DFT results

| formula | symmetry | case | functional | remark | result | observed |
|---|---|---|---|---|---|---|
| BaAu3Ga | I4mm | - | PBEsol+D3(BJ) | - | average DOS within approximately ±0.2 eV of the Fermi level 0.456 states/eV per atom | - |
| SnHgCu₂Se₄ | Amm2 | - | DFT (r2SCAN) | - | mean atomic volume 25 Å3/atom | SnHgCu2Se4 (I-42m): volume 24.25 Å³/atom (diffraction) |
| SnHf₄S₉Se | P3m1 | under 4 GPa | rev-vdW-DF2 | doubtful: the gap is so narrow that the bands may be inverted | reciprocal of the direction-averaged inverse hole effective mass 0.301 m_e | - |
| Co₄WNb₅ | P4/mmm | uniaxial strain ∥ [001]: +1.5%, transverse dimensions constant | r2SCAN+SOC | - | theoretical E_g 0.0 eV | - |
| Ni₂PtMn | P4/mmm | at the lattice parameters of MnPtPd₂ | DFT (LDA) | doubtful | magnetocrystalline anisotropy energy (positive for an easy axis) 0.494 meV atom⁻¹; MAE per unit volume (positive for easy-axis anisotropy) 5.697 MJ/m³ | - |
| Li2SnO3 | Cmc21 | - | SevenNet-0+D3(BJ) (machine-learned potential) | - | formation energy from the elements -1.9 eV per atom | - |
| CsNaTlPO4 | I-4 | - | DFT (r2SCAN) | doubtful | reciprocal of the direction-averaged inverse hole effective mass 5.269 m_e | - |
| BiAu₂Se | R3̄m | - | DFT (PBEsol) | without LO-TO splitting | highest-frequency Γ mode without LO–TO splitting 122 cm^-1 | - |
| BeO | Fm3̄m | - | DFT (PBEsol) | - | average electron effective mass 0.44 m_e | - |
| PbO₂ | C2/m | - | DFT (r2SCAN) | doubtful: the gap is so narrow that the bands may be crossed or inverted | theoretical minimum direct energy gap 0.104 eV | - |
| Al₃AgCd₄ | P4/mmm | - | vdW-DF3-opt1 | - | formation energy from the elements 0.1 eV per atom | - |
| NaS | Cmce | +2.25% shear strain between [100] and [010] | DFT (PBEsol) | doubtful: it relaxed to a cell whose proportions differ from the given one's by over 8% | reciprocal of the direction-averaged inverse hole effective mass 1.401 m_e; elastic strain energy 0.584 meV atom⁻¹; shear stress component 0.388 GPa | - |
| MnTiAs | P6̄2m | moments aligned in the same direction | DFT (PBEsol) | - | net magnetization 0.1 μB per atom | - |
| Heusler GaNi₂Ti | Fm3̄m | - | r2SCAN-L | - | mean atomic volume 13 Å3/atom | volume 12.71 Å³/atom (diffraction) |
| GaRu₄ | I4/m | - | optB88-vdW | doubtful: it includes the strain energy of another functional's geometry | formation energy from the elements 0.1 eV per atom | - |
| In₃Au₃Ni₃Pd | P3m1 | - | SOGGA11 | - | average DOS within approximately ±0.2 eV of the Fermi level 0.571 states/eV per atom | - |
| PdCo₂Si₂ | P4/mbm | - | LDA (VWN) | - | average DOS within approximately ±0.2 eV of the Fermi level 0.540 states/eV per atom | - |
| KBrF₆ | R3̄m | - | hybrid DFT (HSE06) | - | theoretical minimum direct energy gap 4.957 eV; reciprocal of the direction-averaged inverse hole effective mass 2.516 m_e | - |
| InScB₂N₄ | P4/mmm | - | DFT (r2SCAN) | - | average DOS within approximately ±0.2 eV of the Fermi level 0.191 states/eV per atom | - |
| BaAg2GeSe4 | I-42m | - | hybrid DFT (HSE06) | - | theoretical E_g 1.0 eV | BaAg2GeSe4 (orthorhombic, I222): band gap 1.57 eV |
| NiPt₅ | P4/mmm | FM state | hybrid DFT (HSE06) | doubtful | net magnetization 0.6 μB per atom | - |
| bcc Fe | Im3̄m | uniaxial strain ∥ [111]: -2.4%, transverse dimensions constant | TPSS | - | average DOS within approximately ±0.2 eV of the Fermi level 0.842 states/eV per atom; average band velocity magnitude at E_F 4.355 10⁵ m/s; spin polarization near E_F 46.30 %; highest spin magnetic moment among all atomic sites 2.242 μ_B | unstrained Fe (Im-3m): ordered moment 2.2 μB (for Fe, polarized neutron diffraction) |
| Au3Ag | I4/mmm | - | vdW-DF | - | bulk modulus K 104 GPa | - |
| InAu | P2₁/m | - | HISS | - | theoretical E_g 0.0 eV | InAu (phase not stated): band gap 0 eV (a metal, no gap) |
| K4Cd4As2BiSb | I4mm | - | HSEsol | - | theoretical minimum direct energy gap 0.478 eV | - |
| Hg₄La₂Ba | Immm | - | DFT (r2SCAN) | doubtful | c 21.40 Å | - |
| MnLi₂Br₅ | Cm | - | DFT (PBEsol) | - | mean atomic volume 26 Å3/atom | - |
| Ir₄Mg₂SrSi₄ | I4̄2m | under 7.5 GPa | DFT (PBEsol) | - | average DOS within approximately ±0.4 eV of the Fermi level 0.373 states/eV per atom | - |
| CdB₂O₄ | I4/m | under uniaxial strain of -3.6% in the [001] direction | hybrid DFT (HSE06) | - | theoretical minimum direct energy gap 5.130 eV; reciprocal of the direction-averaged inverse hole effective mass 1.499 m_e; elastic strain energy 17.93 meV atom⁻¹; tension-positive uniaxial stress -14.68 GPa | - |
| ZnMnF₄ | Pnc2 | - | DFT (PBEsol) | not the ground state | average electron effective mass 0.46 m_e | - |
| YbLaH₂O₄ | Pm | -1.6% equibiaxial strain in (100) | hybrid DFT (HSE06) | 4f levels left out | theoretical minimum direct energy gap 5.585 eV; median energy of optical excitations 11.91 eV; elastic strain energy 3.856 meV atom⁻¹; mean biaxial stress (tension positive) -3.107 GPa | - |
| As2S2Se | R3m | +1% biaxial strain in the (0001) plane | DD-RSH-CAM | - | theoretical minimum direct energy gap 1.042 eV | - |